Simulation summary

Within HSE06 hybrid DFT, HfZr3Fe8 (space group R3m) is found to have a calculated energy gap of 0.00 eV.
Within r2SCAN meta-GGA, LaB4 (space group P4/mbm) is found to have an average volume per atom of 11.2 Å³ per atom. In the lab, it shows a volume of 11.21 Å³/atom (diffraction).
Within r2SCAN meta-GGA, LiNdBe2H8 (space group P-3) is found to have a conduction-band effective mass of 0.76 m_0.
Within r2SCAN meta-GGA, Nd3Sb5O12 (space group I-43m) is found to have a shear modulus μ of 42.3 GPa, an elastic modulus of 104 GPa, a Poisson's ratio σ of 0.23, a mass per unit volume of 6.08 g/cm^3, a hydrostatic bulk modulus of 63.8 GPa and a Ranganathan–Ostoja-Starzewski anisotropy index of 0.04.
Within r2SCAN+rVV10, Rb3PaSn2S6 (space group C2/m) is found to have an electron effective mass along [100] of 28 m_0 and an effective electron mass in the b direction of 40 m_0.
Within r2SCAN+rVV10, Bi3Te2Se (space group P-3m1) is found to have an interband ε2 at 0.5 eV of 14, an interband ε2 at 0.75 eV of 14, an interband ε2 at 1 eV of 14, an interband ε2 at 1.25 eV of 14, an interband ε2 at 1.5 eV of 17 and an interband ε2 at 2 eV of 34.
CeVI6 (space group P-31m) was studied in r2SCAN+U+rVV10, where its magnetic moment equals 0.38 Bohr magnetons per atom.
CsBe4(BO3)3 (space group Pnma) was studied in HSE06 hybrid DFT, where its calculated energy gap equals 7.23 eV.